Computed values

Crystal & Space group & Case & Method & Remark & Result & experiment \\
\hline
ordered Cd$_{0.8}$Zn$_{0.2}$Te & No. 44 & -2% biaxial strain in the (001) plane & vdW-DF-C09 & - & energy relative to the unstrained cell 3.398 meV/atom; mean in-plane stress, positive in tension -0.840 GPa & - \\
CuO & - & ultrathin sheet & DFT (PBE) & - & density of states within about 0.4 eV of the Fermi level 0.469 states/eV per atom & - \\
Sn3Si5C4Ge4 & P3m1 & at 7.5 GPa & DFT (r2SCAN) & - & lattice constant a 3.565 Å; lattice constant c 24.13 Å; density 5.221 g/cm³; mean distance to the nearest neighbour 2.127 Å; shortest distance from C to its first shell of neighbours 1.870 Å; longest distance from C to its first shell of neighbours 2.181 Å & - \\
ordered Sb$_{2}$Se$_{0.5}$Te$_{2.5}$ & - & ultrathin sheet, +2% biaxial strain in its plane & RPBE & - & electron affinity 4.36 eV & - \\
CuMnSb & No. 119 & -4.5% uniaxial strain along [100] & DFT (PBEsol) & - & magnetic moment 0.00 μB per atom & - \\
NiAs-type TiSb & - & +3% uniaxial strain along [0001], other dimensions held & DFT (PBEsol) & - & theoretical band gap 0.00 eV & - \\
Ag$_{4}$CoO$_{3}$ & No. 9 & - & PBE+U & - & magnetic moment 0.37 μB per atom & - \\
Ti$_{3}$AlC$_{2}$ & No. 194 & -1.5% biaxial strain in the (0001) plane & PET-OMat-S (machine-learned potential) & - & volume 12.5 Å³ per atom & - \\
Hf$_{2}$PtNiGe$_{2}$ & No. 115 & - & SevenNet-l3i5+D3(BJ) (machine-learned potential) & - & bulk modulus 165 GPa & - \\
Ta$_{2}$O$_{5}$ & No. 8 & - & SevenNet-0 (machine-learned potential) & - & volume 13.2 Å³ per atom & Ta2O5 (Pmmm): volume = 12.73 Å³/atom (diffraction) \\
ordered In$_{0.5}$Ga$_{0.5}$P$_{0.625}$As$_{0.375}$ & No. 8 & - & HSE06@PBE & - & theoretical band gap 0.91 eV & - \\
18H-SiC & - & +2% biaxial strain in the (11-20) plane & DFT (PBEsol) & - & volume 10.7 Å³ per atom & unstrained SiC (51-layer polytype, R3m): volume = 10.34 Å³/atom (diffraction) \\
Zr3Te4 & R-3m & - & rev-vdW-DF2 & - & formation energy -0.64 eV per atom & - \\
ordered InAs$_{0.75}$P$_{0.25}$ & No. 215 & +1.5% uniaxial strain along [001] & CHGNet 0.3.0 (machine-learned potential) & - & volume 28.8 Å³ per atom & - \\
SiGe3 & P-4m2 & -1% biaxial strain in the (001) plane & hybrid DFT (HSE06) & - & theoretical band gap 0.95 eV & - \\
NbW$_{2}$ & No. 139 & -1.6% biaxial strain in the (001) plane & DFT (PBE) & without LO-TO splitting & highest zone-center phonon 244 cm⁻¹ & - \\
CdZnO2 & R3m & -0.5% biaxial strain in the (11-20) plane & SevenNet-l3i5+D3(BJ) (machine-learned potential) & - & energy relative to the unstrained cell 0.346 meV/atom; mean in-plane stress, positive in tension -0.772 GPa & - \\
zinc-blende GaN & No. 216 & +1.6% uniaxial strain along [001] & DFT (PBE) & - & density 5.876 g/cm³; mean distance to the nearest neighbour 1.974 Å; shortest distance from Ga to its first shell of neighbours 1.974 Å; longest distance from Ga to its first shell of neighbours 1.974 Å; mean transverse strain -0.529 % & unstrained GaN (zincblende, F-43m): density = 6.095 g/cm³ \\
CoNiAl$_{2}$ & No. 123 & at 4.5 GPa & rSCAN & - & theoretical band gap 0.00 eV & - \\
CoAg & No. 65 & - & DFT (PBE) & - & lattice constant a 2.814 Å; lattice constant b 4.523 Å; lattice constant c 4.636 Å; density 9.389 g/cm³; mean distance to the nearest neighbour 2.663 Å; shortest distance from Ag to another atom 2.663 Å & - \\
willemite-II Si$_{3}$N$_{4}$ & - & -1.5% uniaxial strain along [001] & PBE+D3(BJ) & - & theoretical smallest direct gap 4.208 eV & unstrained Si3N4 (c (cubic), Fd-3m): band gap = 4.8 eV \\
pseudobrookite MgTi$_{2}$O$_{5}$ & - & at 9 GPa & DFT (PBEsol) & - & theoretical smallest direct gap 2.893 eV & MgTi2O5 (pseudobrookite, Cmcm) at ambient pressure: band gap = 3.4 eV \\
CuGaSTe & No. 24 & - & DFT (PBE) & doubtful: the gap is so narrow that the bands may be inverted & electron effective mass 0.04 electron masses & - \\
CdInAlO$_{4}$ & No. 160 & +1.5% biaxial strain in the (0001) plane, other dimensions held & DFT (PBEsol) & without LO-TO splitting & highest zone-center phonon 652 cm⁻¹ & - \\